formula	symmetry	system	theory	remark	volume [Å³ per atom]	observed
Ge4Sn2S3Te3	No. 156	-	r²SCAN	-	26	-
Ni2Co7	Immm	-	SevenNet-0 (machine-learned potential)	-	11	-
MgCdSTe	R3m	-	r²SCAN	-	29	-
Mn2CoGe	No. 123	biaxially strained by -1.5% in the (001) plane	rVV10	-	12	-
CrPSiO	No. 26	parallel (FM) spin order	optPBE-vdW	-	17	-
Cu2Sn2Te3	No. 14	at 2 gigapascals	PET-OMAD-S (machine-learned potential)	-	23	-
RuSiO4	No. 65	-	r²SCAN	-	9	-
Au4InSb3	No. 65	biaxially strained by -1.5% in the (010) plane	r²SCAN	-	23	-
neptunium diantimonide	No. 129	-	r²SCAN	not the ground state	28	-
Y2Hf2Rh3	No. 166	-	PBEsol	-	21	-
VRu2Zn	No. 225	-	MACE-MPA-0 (machine-learned potential)	-	14	-
Ti2WAl2	No. 12	at 10 gigapascals	HSE06	-	15	-
CsCrS2O8	No. 147	-	MACE-MPA-0 (machine-learned potential)	-	16	-
wurtzite aluminum arsenide	No. 186	-2% axial strain in the [0001] direction	PET-MAD-S 1.6 (machine-learned potential)	-	23	unstrained AlAs (F-43m): volume 22.67 Å³/atom (diffraction)
LuZnPO	No. 166	+2.4% axial strain in the [0001] direction	HSE06	-	16	-
stannite Cu2CdSiTe4	I-42m	+2.4% biaxial strain in the (110) plane	PET-OMat-S (machine-learned potential)	-	30	-
α-carbon tetrafluoride	-	-	HSE06+D3	-	13	volume 13.32 Å³/atom (diffraction)
Y2Ir2Co	No. 71	at 10 gigapascals	PBEsol	-	18	-
Ta3Co4Al	No. 123	-	MACE-MPA-0 (machine-learned potential)	-	14	-
C7H3ClN2O2	No. 2	-1.6% axial strain in the [010] direction	rVV10	-	12	unstrained C7H3ClN2O2 (P-1): volume 12.91 Å³/atom (294 K, diffraction)
CuS2F	No. 20	-	PBEsol	-	15	-
In3Al2N2P3	No. 160	biaxially strained by -1% in the (0001) plane	GAM	-	20	-
Mg2HgSe2Te	No. 36	-	PBEsol	-	29	-
Cd2SnSe3S	No. 8	+1.2% axial strain in the [001] direction	PET-MAD-S 1.6 (machine-learned potential)	-	29	-
ordered LaP0.5As0.5	No. 123	-	r²SCAN	-	29	-
Na2MnF6	P-31m	no spin	WC	-	13	-
Hf4MgGaN2	No. 187	-	r²SCAN	-	16	-
AsAlNSb	No. 156	-	PBEsol	-	20	-
MgLa2Cu3Al4	No. 115	-	HSE06	-	20	-
ordered Sr0.5Ca0.5O2	No. 5	-	MACE-MPA-0 (machine-learned potential)	-	14	-
CaCoIn	No. 62	at 0.5 gigapascals	PBEsol	-	20	-
In2Ga3P4Sb	R3m	-	PET-OMat-S (machine-learned potential)	-	25	-